LDA gives PbTiO3 (Amm2) a computed energy band gap of 1.72 eV. GFN1-xTB (tight binding) predicts that Ge3C (R3m) has a Debye temperature from elastic constants of 300.3 K. GGA-PBEsol gives ordered In0.5Ga0.5P (Pmn2_1) (-2% uniaxial strain along [100]) a directionally averaged hole effective mass (harmonic mean) of 0.180 m_e, an E(ε) − E(0) of 3.207 meV/atom and an axial stress under uniaxial loading (tensile positive) of -2.235 GPa. r²SCAN predicts that ordered AlP0.8As0.2 (I-4) (-1.2% uniaxial strain along [001]) has a unit-cell parameter a of 8.751 Å, a lattice constant c of 5.442 Å, a crystal density of 2.659 g/cm³, a mean NN distance of 2.375 Å, a minimum distance from Al to its nearest neighbors of 2.367 Å and a maximum first-shell bond length around aluminum of 2.440 Å. optB88-vdW gives CdI2-type TiTe2 a formation energy of -0.76 eV atom⁻¹. As measured, TiTe2 (P-3m1) has a formation enthalpy of -50.9 kcal/mol. EAM (force field) gives Fe3Au (Pm-3m) a bulk modulus of 131 GPa. GGA-PBEsol gives SrCaVO4 (I4mm) (-2.4% uniaxial strain along [001]) a unit-cell parameter a of 3.767 Å, a lattice constant c of 11.97 Å, a crystal density of 4.744 g/cm³, a mean NN distance of 2.021 Å, a minimum distance from Sr to its nearest neighbors of 2.323 Å and a maximum first-shell bond length around strontium of 2.674 Å. AM05 gives ordered Mg0.5Hg0.5F2 (Cmmm) an electron band mass of 0.50 m_e. GGA-PBE gives rutile-type ZrO2 (P4_2/mnm) (-2.4% biaxial strain in the (100) plane) a mean atomic volume of 12.8 Å3/atom. Measurements on unstrained ZrO2 (P21/c) find a volume of 11.74 Å³/atom (diffraction). MS2 gives NbPtS4 (C2/m) (at 1 GPa) a density of states N(E) averaged over approximately E_F ± 0.2 eV of 0.614 states/eV per atom. PBE+rVV10L predicts that Ga2NP (P-6m2) (on the lattice of Al2NP) (remark: doubtful) has a density of states N(E) averaged over approximately E_F ± 0.2 eV of 0.055 states/eV per atom. HSE03 gives w-BN (P63mc) a computed energy band gap of 6.31 eV. Experiment gives BN (hexagonal, P63/mmc) a band gap of 5.9 eV (direct).